Computed values

As measured, LiCoPO4 (Pnma) has an optical gap of 4.6 eV (powder, main absorption edge in diffuse reflectance). As measured, LiCoPO4 (olivine, Pnma) has an ordered moment of 3.35 μB (for Co). Within HSE06, lithium cobalt(II) phosphate (space group C2/c, monoclinic) is found to have a theoretical largest E_g near the Fermi energy of 4.415 eV, a theoretical energy of the lowest unoccupied state relative to the highest occupied state of 4.415 eV and a maximum local spin moment of 2.703 Bohr magnetons.
Sc2GeSe (space group P4/mmm) was studied in HSE06, where its theoretical energy band gap equals 0.00 eV.
ordered AlAs0.2Sb0.8 (space group Imm2, orthorhombic) was studied in PBEsol, where its bulk modulus B_0 equals 57 GPa.
Within HSE06, a neutral Mg vacancy in MgLaSi2 (space group I41/amd) (32-atom cell) is found to have a density of states within about 0.4 eV of the Fermi energy of 0.241 states/eV per atom.
Within PBEsol, the (101) face of Al5Co4Mn (space group P4/mmm, tetragonal) (t_film = 11.1 Å) is found to have a magnetization M of 0.36 μ_B/atom.
Within r²SCAN+rVV10, the point defect V_Ni[0] in GaNi2Y (space group P6_3/mmc, hexagonal) (vs. pure elements, 32 atoms/cell) is found to have an E_form of 0.86 eV.
Within r2SCAN, the (11-20) face of ordered Mg0.25Hg0.75S0.75Se0.25 (space group R3m, rhombohedral) (t_film = 10.4 Å) is found to have a mean NN distance of 2.496 Å, a height difference between the highest and lowest nuclei in the film of 9.261 Å and a shortest interatomic distance d_min of 2.384 Å.
Within HSE06, the (11-20) face of calcium nitride chloride (space group P6_3/mmc, hexagonal) (t_film = 5.4 Å) is found to have a valence band maximum below the vacuum level of 3.46 eV.
The point defect Sn_Bi in AlBiF6 (space group R-3, rhombohedral) (1-in-4 replacement) was studied in r2SCAN, where its ΔE_sub equals 0.95 eV.
Within BEEF-vdW, an atomically thin sheet of BiSb2GaSe6 (space group Cm, monoclinic) (layer number N = 1) (remark: doubtful) is found to have an EA of 5.19 eV.
Pd substituting for Ir in YIrSn (space group Pnma) (1 in 8) was studied in PBEsol, where its ΔE_sub equals -0.37 eV.
The (001) face of WK3S4 (space group I-43m, cubic) (t_film = 7.6 Å) was studied in MACE-MPA-0 (machine-learned potential), where its surface formation energy equals 0.21 J/m^2.
The (100) face of Zn2CdO3 (space group I-4m2, tetragonal) (t_film = 6.6 Å) was studied in r2SCAN, where its surface formation energy equals 1.02 J/m^2.
The point defect Sb_S (site 1 of 2) in a sheet of Zr3S5Te (1-in-20 replacement) was studied in r2SCAN, where its E_vac − E_F equals 5.93 eV.
Within r2SCAN, the (001) surface of Rb3Mn2Br7 (space group I4/mmm) (13.6 Å film) (remark: not the ground state) is found to have a valence band maximum below the vacuum level of 4.63 eV.
ordered Sn2HgSe0.5STe1.5 (space group Pm, monoclinic) was studied in r2SCAN, where its median photon energy of the optical transitions equals 2.275 eV and its alloy formation enthalpy from the Pm parent compounds Sn4Hg2S3Te3 and Sn4Hg2Se3Te3 equals 2.331 meV atom⁻¹.
Experimentally, undoped In2Te3 (sphalerite, high-temperature, F-43m) has a band gap of 1.0 eV (298 K, approximate). Within HSE06, the point defect Se_Te (3-fold site) in indium sesquitelluride (space group Cm, monoclinic) (1-in-21 replacement) is found to have a theoretical largest E_g near the Fermi energy of 0.851 eV and a theoretical energy of the lowest unoccupied state relative to the highest occupied state of 0.851 eV.
Within HSE06, U2BiN2 (space group I4/mmm) is found to have a density of states within about 0.2 eV of the Fermi energy of 0.518 states/eV per atom, a degree of spin polarisation around E_F of 55.58 % and a maximum local spin moment of 1.384 Bohr magnetons.
Within LDA, the point defect Ru_Ti in L21 AlCu2Ti (1-in-8 replacement) is found to have a density of states within about 0.4 eV of the Fermi energy of 0.541 states/eV per atom.
Within mTASK, Au substituting for Pd in PdSiS3 (space group C2/m) (1 in 6) is found to have a total magnetization of the cell of 0.995 Bohr magnetons and a maximum local spin moment of 0.319 Bohr magnetons.
Li substituting for Zn in Hg3ZnSTe3 (space group R3m) (1 in 4) was studied in PBEsol+D3(BJ) (remark: doubtful: it includes the strain energy of another functional's geometry), where its ΔE_sub equals -0.77 eV.
Within PBEsol+DMFT, dititanium trioxide (space group Pbcn, orthorhombic) (remark: doubtful: the cells may differ in a second way, such as a distortion that only some of them made, so their differences needn't come from the stated change) is found to have a largest screened d-shell local moment in the paramagnetic phase of 0.245 Bohr magnetons and a quasiparticle mass enhancement of 1.456.
The point defect H_O in karelianite (divanadium trioxide) (1-in-24 replacement) was studied in r²SCAN+rVV10, where its density of states within about 0.4 eV of the Fermi energy equals 0.430 states/eV per atom, its degree of spin polarisation around E_F equals 98.97 %, its total magnetization of the cell equals 33 Bohr magnetons and its maximum local spin moment equals 1.759 Bohr magnetons.
Within r2SCAN, the (110) face of AlCoIrHf (space group F-43m, cubic) (t_film = 8.7 Å) is found to have a density of states within about 0.2 eV of the Fermi energy of 0.476 states/eV per atom, a degree of spin polarisation around E_F of 9.93 % and a maximum local spin moment of 1.321 Bohr magnetons.